Within PBE0-1/3, InAlB2N4 in Pmm2 is found to have a computed widest DOS gap near the Fermi level EF of 4.964 eV and a computed E_LUMO − E_HOMO of 4.964 eV.

Within DFT-HSE06, CdAl4P4Se in R3m is found to have a computed widest DOS gap near the Fermi level EF of 2.265 eV and a computed E_LUMO − E_HOMO of 2.265 eV.

A neutral Cl vacancy (site 1 of 2) in RbYIn2Cl6 in R3 (30-atom cell) was studied in DFT-HSE06, where its computed widest DOS gap near the Fermi level EF equals 2.343 eV, its computed E_LUMO − E_HOMO equals 0.996 eV, its total spin magnetic moment of the cell equals 1 μB and its highest spin magnetic moment among all atomic sites equals 0.162 μB.

A Sr dopant on a Rb site (Sr_Rb) (site 2 of 2) in CsRb4I5 in R-3m (1 in every 12 substituted) was studied in DFT (LDA), where its computed widest DOS gap near the Fermi level EF equals 3.234 eV and its computed E_LUMO − E_HOMO equals 0.000 eV.

In the lab, undoped V2O5 (Pmmn) shows a band gap of 2.23 eV. A K dopant on a vanadium site (K_V) (9-fold site) in beta-V2O5 (1 in every 8 substituted) was studied in LDA+U (remark: doubtful), where its computed widest DOS gap near the Fermi level EF equals 1.030 eV.

Within r²SCAN0, a Cl dopant on a F site (Cl_F) (site 3 of 4) in TlInTiF6 in Cm (1 in every 24 substituted) (remark: doubtful: the cell isn't fully relaxed) is found to have a computed widest DOS gap near the Fermi level EF of 4.335 eV and a computed E_LUMO − E_HOMO of 4.335 eV.

Within DFT-HSE06, Cd2Zn2SSe3 in Amm2 is found to have a computed widest DOS gap near the Fermi level EF of 1.854 eV and a computed E_LUMO − E_HOMO of 1.854 eV.

Within DFT-HSE06, a neutral vacancy on the F sublattice (V_F) (site 2 of 8) in CaZn3F8 in Cm (36-site supercell) is found to have a computed widest DOS gap near the Fermi level EF of 4.040 eV, a computed E_LUMO − E_HOMO of 1.224 eV, a total spin magnetic moment of the cell of 1 μB and a highest spin magnetic moment among all atomic sites of 0.108 μB.

Within DFT-HSE06, a neutral Sr vacancy in Sr3Ga3Ge2TaO14 in P321 (46-atom cell) is found to have a computed widest DOS gap near the Fermi level EF of 3.804 eV, a computed E_LUMO − E_HOMO of 1.138 eV, a total spin magnetic moment of the cell of 2 μB and a highest spin magnetic moment among all atomic sites of 0.491 μB.

A Bi dopant on a Sn site (Bi_Sn) in SnGe2Si5 in P-42m (1 in every 4 substituted) was studied in DFT-HSE06, where its computed widest DOS gap near the Fermi level EF equals 0.387 eV and its computed E_LUMO − E_HOMO equals 0.000 eV.

A neutral N vacancy in CsCdN3O6 in R3 (33-atom cell) was studied in DFT (LDA) (remark: doubtful), where its computed widest DOS gap near the Fermi level EF equals 0.882 eV.

Within DFT-r2SCAN, Sr3Ca3As4P2 in P-62m is found to have a computed widest DOS gap near the Fermi level EF of 0.413 eV and a computed E_LUMO − E_HOMO of 0.413 eV.

Within HISS, Sr2SbSnAs in P-1 is found to have a computed widest DOS gap near the Fermi level EF of 0.891 eV and a computed E_LUMO − E_HOMO of 0.891 eV.

A neutral vacancy on the In sublattice (V_In) (site 6 of 6) in ZnIn6GeN8 in Pm (32-site supercell) was studied in DFT-HSE06, where its computed widest DOS gap near the Fermi level EF equals 1.105 eV, its computed E_LUMO − E_HOMO equals 1.105 eV, its total spin magnetic moment of the cell equals 3 μB and its highest spin magnetic moment among all atomic sites equals 0.681 μB.

Within DFT (LDA), wolframite-type InVO4 in P2/c is found to have a computed widest DOS gap near the Fermi level EF of 1.651 eV and a computed E_LUMO − E_HOMO of 1.651 eV.

Within mBEEF, InGaAl4Sb6 in P1 is found to have a computed widest DOS gap near the Fermi level EF of 0.814 eV and a computed E_LUMO − E_HOMO of 0.814 eV.

Measurements on CuGaS2 (I-42d) find a band gap of 2.5 eV (10 K, free-exciton photoluminescence). Within B3LYP, chalcopyrite CuGaS2 is found to have a computed widest DOS gap near the Fermi level EF of 2.428 eV and a computed E_LUMO − E_HOMO of 2.428 eV.

Within DFT-r2SCAN, a neutral Cr antisite on the P site (Cr_P) in CrPO4F in C2/c (28-site supercell) (remark: doubtful) is found to have a computed widest DOS gap near the Fermi level EF of 0.585 eV and a computed E_LUMO − E_HOMO of 0.000 eV.

A neutral In-on-Sc antisite (site 2 of 2) in Y2Sc5InN8 in P4/mmm (32-atom cell) was studied in r²SCAN+D3(BJ)-ATM, where its computed widest DOS gap near the Fermi level EF equals 0.905 eV and its computed E_LUMO − E_HOMO equals 0.905 eV.

Within TM, an I dopant on a S site (I_S) (site 2 of 2) in Pb7S3Se4 in C2/m (1 in every 9 substituted) is found to have a computed widest DOS gap near the Fermi level EF of 0.465 eV and a computed E_LUMO − E_HOMO of 0.000 eV.

Pb4Se3Te in Cmmm was studied in M08-HX, where its computed widest DOS gap near the Fermi level EF equals 3.051 eV and its computed E_LUMO − E_HOMO equals 3.051 eV.

In the lab, undoped Cu2ZnSiTe4 (stannite, I-42m) shows a band gap of 1.47 eV (300 K, direct). Nb substituting for Zn in stannite Cu2ZnSiTe4 in I-42m (1 in 4) was studied in HISS (remark: doubtful: the moment doesn't fit the electron count, so bands are partly filled on this k-mesh), where its computed widest DOS gap near the Fermi level EF equals 0.218 eV, its computed E_LUMO − E_HOMO equals 0.000 eV, its total spin magnetic moment of the cell equals 1.25 μB and its highest spin magnetic moment among all atomic sites equals 1.169 μB.

Experiment gives MgMoO4 (C2/m) an optical gap of 4.97 eV (the energy at which the edge's Urbach tails converge, from 100 to 500 K, by optical absorption, on a single crystal). Within DFT-HSE06, an Ir dopant on a Mg site (Ir_Mg) in wolframite-type MgMoO4 (1 in every 4 substituted) (remark: doubtful) is found to have a computed widest DOS gap near the Fermi level EF of 1.558 eV, a total spin magnetic moment of the cell of 0.250 μB and a highest spin magnetic moment among all atomic sites of 0.080 μB.

When undoped Sr2SnO4 (Cmce) is measured, the optical gap is 4.6 eV (roughly, at an unstated temperature, by optical absorption). A Hf dopant on a Sn site (Hf_Sn) in Sr2SnO4 in Cmce (1 in every 4 substituted) was studied in HISS, where its computed widest DOS gap near the Fermi level EF equals 6.008 eV and its computed E_LUMO − E_HOMO equals 6.008 eV.